{"compound": "HfZrGe2O8", "space_group": "I-4", "system": "+3% biaxial strain in the (001) plane, other dimensions held", "method": "DFT (PBE)", "calculated band gap [eV]": 3.5}
{"compound": "cubic Si", "space_group": "I-43m", "system": "at 1 GPa", "method": "GLLB-SC", "calculated band gap [eV]": 2.3, "observed": "Si (crystalline, Fd-3m) at ambient pressure: band gap = 1.1 eV"}
{"compound": "rutile MgF2", "space_group": "P42/mnm", "system": "(001) biaxial strain, ε = +3%", "method": "DFT (PBE)", "calculated band gap [eV]": 6.6, "observed": "unstrained MgF2 (P42/mnm): band gap = 12.4 eV (reflectance)"}
{"compound": "rhombohedral Zn4P3", "space_group": "R-3m", "method": "r²SCAN+rVV10", "calculated band gap [eV]": 0.0}
{"compound": "trigonal Pb3SeTe2", "space_group": "P-3m1", "system": "at 2 GPa", "method": "DFT (PBE)", "calculated band gap [eV]": 0.6}
{"compound": "tetragonal ordered Zr0.5Ti0.5O2", "space_group": "I-4m2", "system": "(001) biaxial strain, ε = +0.8%", "method": "hybrid DFT (HSE06)", "calculated band gap [eV]": 3.5, "observed": "unstrained Zr0.5Ti0.5O2 (alloy, Pbcn): band gap = 3.65 eV (diffuse reflectance at room temperature)"}
{"compound": "VSeTe", "space_group": "P-6m2", "system": "P-6m2 order with 5% unlike pairs", "method": "PBE+D3(BJ)", "calculated band gap [eV]": 0.0}
{"compound": "rhombohedral Al2CdGeO6", "space_group": "R3", "system": "sheared by +2.25% between the [1-100] and [11-20] axes", "method": "HSE06@PBE", "calculated band gap [eV]": 4.2}
{"compound": "cubic Cr3Ge", "space_group": "Pm-3m", "method": "PW91", "calculated band gap [eV]": 0.0, "observed": "Cr3Ge (A15, Pm-3n): band gap = 0 eV (a metal, no gap)"}
{"compound": "LaLuO3", "space_group": "P3m1", "system": "+1.5% biaxial strain in the (0001) plane, other dimensions held", "method": "HSE06@PBE", "calculated band gap [eV]": 5.7, "observed": "unstrained LaLuO3 (perovskite, Pnma): optical gap = 5.6 eV"}
{"compound": "trigonal AlGa2PSb2", "space_group": "P3m1", "method": "PBEsol+SOC", "calculated band gap [eV]": 0.0}
{"compound": "orthorhombic Zr3N2O3", "space_group": "Cmc21", "system": "(001) biaxial strain, ε = +0.75%", "method": "DFT (PBE)", "calculated band gap [eV]": 2.8}
{"compound": "ScAlN2", "space_group": "C2/m", "method": "HSEsol", "calculated band gap [eV]": 2.7}
{"compound": "monoclinic ordered Sn0.6Si0.4", "space_group": "Cm", "system": "(001) biaxial strain, ε = -1%", "method": "LAK", "calculated band gap [eV]": 0.5}
{"compound": "L12 MnNi3", "space_group": "Pm-3m", "system": "+0.5% biaxial strain in the (111) plane", "method": "DFT (PBEsol)", "calculated band gap [eV]": 0.0, "observed": "unstrained MnNi3 (ordered fcc, Pm-3m): band gap = 0 eV (metallic, no gap)"}
{"compound": "orthorhombic NiSrOTe", "space_group": "Cmcm", "system": "at 4 GPa", "method": "r²SCAN+SOC", "calculated band gap [eV]": 0.0}
{"compound": "In3Al2BN6", "space_group": "P31m", "method": "PBE0@PBE", "calculated band gap [eV]": 2.5}
{"compound": "rhombohedral AlB2N3", "space_group": "R32", "method": "r²SCAN+D3(BJ)", "calculated band gap [eV]": 1.8}
{"compound": "NiCuAl2", "space_group": "P4/mmm", "system": "+1.5% biaxial strain in the (001) plane", "method": "DFT (PBE)", "calculated band gap [eV]": 0.0}
{"compound": "trirutile Ta2NiO6", "system": "antiferromagnetic order between adjacent (001) planes", "method": "PBEsol+U", "calculated band gap [eV]": 2.7}
{"compound": "tetragonal NbVO4", "space_group": "P-421m", "system": "ferromagnetic", "method": "AM05", "calculated band gap [eV]": 0.0}
{"compound": "tetragonal NbTa2K3O9", "space_group": "P4/mmm", "method": "r²SCAN+D3(BJ)-ATM", "calculated band gap [eV]": 2.0}
{"compound": "hexagonal ZrCl3", "space_group": "P63/mcm", "method": "HSEsol", "calculated band gap [eV]": 0.0}
{"compound": "TiRuO3", "space_group": "Cc", "method": "r²SCANh", "calculated band gap [eV]": 1.7}